Ta2V2W3 [R-3m] by SevenNet-0 (machine-learned potential) (remark: without LO-TO splitting) -> ω_max(Γ) 202 1/cm
TaWV2Ge2 [P4mm] by r2SCAN meta-GGA -> V/N 14.8 A^3/atom
BaCa3S4 [P4/mmm], 2 GPa by r2SCAN meta-GGA -> V/N 25.2 A^3/atom
KNaZn2P2 [P4mm] by mBEEF -> V/N 21.6 A^3/atom
MgZrNi2 [P4/mmm] by r2SCAN meta-GGA -> V/N 15.5 A^3/atom
Ba2AlAsO6 [Fm-3m] by r2SCAN meta-GGA -> E_form -2.53 eV/atom
K3ZnF6 [P-1] by PET-MAD-S 1.6 (machine-learned potential) -> lowest zone-centre optic mode frequency (negative when imaginary) 68.72 1/cm
CaAgSeCl [R-3m], +3% biaxial strain parallel to (0001), zero out-of-plane strain by HSE06+D3 -> lowest zone-centre optic mode frequency (negative when imaginary) 39.18 1/cm
In4N2PAs [Cm] by PET-OMat-S (machine-learned potential) -> V/N 21.7 A^3/atom
AlNbO4 [I41md] by HSE12s -> computed band-gap energy 4.06 eV
GeSi6C [P-42m] by DFT (PBEsol) -> E_form 0.18 eV/atom
Cd2Pb2P3Sb [C2] by PET-OMat-S (machine-learned potential) (remark: without LO-TO splitting) -> ω_max(Γ) 271 1/cm
PtCoO2 [R-3m], at 5 GPa by DFT-LDA -> V/N 9.7 A^3/atom
Ba4CaSe5 [I4/mmm], at the lattice parameters of Ba4CaTe5 by HSE06 hybrid DFT -> computed band-gap energy 2.95 eV
CuC2P3 [Cmcm] by rVV10 -> volumetric mass density 2.962 g/cc, average nearest-neighbor distance 1.777 Å, lattice parameter along the a axis 3.741 Å, cell parameter along the b axis 6.356 Å, c-axis lattice parameter 17.02 Å, d_avg (P site to first-shell neighbours) 1.665 Å
Mg5ZrPd3Zn3 [Imm2] by r2SCAN meta-GGA -> lowest zone-centre optic mode frequency (negative when imaginary) 30.25 1/cm
FeNi2HgN [P4/mmm] by r2SCAN meta-GGA -> magnetic moment 0.56 μB per atom
Mg4Pt3AuGa2 [C2], (001) in-plane biaxial strain of +2% by PET-OMAD-S (machine-learned potential) -> lowest zone-centre optic mode frequency (negative when imaginary) 51.54 1/cm
NiSn2 [Fm-3m] by SevenNet-0 (machine-learned potential) -> aggregate compressional wave velocity V_P 3.598 km s⁻¹, transverse wave speed c_T in a polycrystalline solid 1.532 km s⁻¹, Debye temperature Θ_D from the average sound velocity 187.5 K
chalcopyrite CuBS2, (110) in-plane biaxial strain of +1% by DFT (PBEsol) -> computed band-gap energy 1.67 eV; vs expt.: unstrained CuBS2 (I-42d): band gap 3.61 eV (powder, UV-Vis diffuse reflectance)
In3Al [Cmmm] by vdW-DF-cx -> density of states within about 0.2 eV of the Fermi energy 0.443 states/eV per atom
SrAu2 [Fd-3m] by HSE06 hybrid DFT -> density of states within about 0.2 eV of the Fermi energy 0.577 states/eV per atom
TiGeO4 [P2/c], at the lattice parameters of SnGeO4 by DD-PBE0 -> computed direct band gap 3.840 eV
CaY3 [P-6m2] by DFT (PBEsol) -> density of states within about 0.2 eV of the Fermi energy 1.855 states/eV per atom, mean magnitude of the group velocity on the Fermi surface 1.553 10⁵ m/s, Drude plasma energy ħω_p averaged over directions 2.050 eV, ħω_p,ab 2.067 eV, ħω_p,c 2.017 eV, directionally averaged resistivity–mean free path product 23.07 10⁻¹⁶ Ω m²
Ti6Al3C2N [Cm] by r2SCAN+D3(BJ) -> density of states within about 0.4 eV of the Fermi energy 0.422 states/eV per atom, mixing energy relative to Ti2AlN and Ti2AlC in the R3m structure -9.717 meV/atom
HfPtSi [F-43m], -2% [001] uniaxial strain by r2SCAN meta-GGA -> volumetric mass density 12.04 g/cc, average nearest-neighbor distance 2.621 Å, minimum distance from Si to its nearest neighbors 2.621 Å, longest Si–neighbour distance in the first coordination sphere 2.621 Å, average lateral strain 0.727 %
Ga3AlPAs3 [Pmm2] by optB86b-vdW -> computed direct band gap 0.823 eV
Ag2In2GeO6 [C2/m] by DFT (PBEsol) (remark: doubtful) -> static relative permittivity 8.5
Ba2La2TeS3 [Cm] by r2SCAN meta-GGA -> E_form -2.27 eV/atom
TaRhCo [P63/mmc] by PET-OMat-S (machine-learned potential) (remark: without LO-TO splitting) -> ω_max(Γ) 264 1/cm
Mn2RhB2 [Cmmm] by PBEsol+SOC -> magnetic moment 1.11 μB per atom
ZrWGeSi3 [P4mm] by PET-OMAD-S (machine-learned potential) -> V/N 15.1 A^3/atom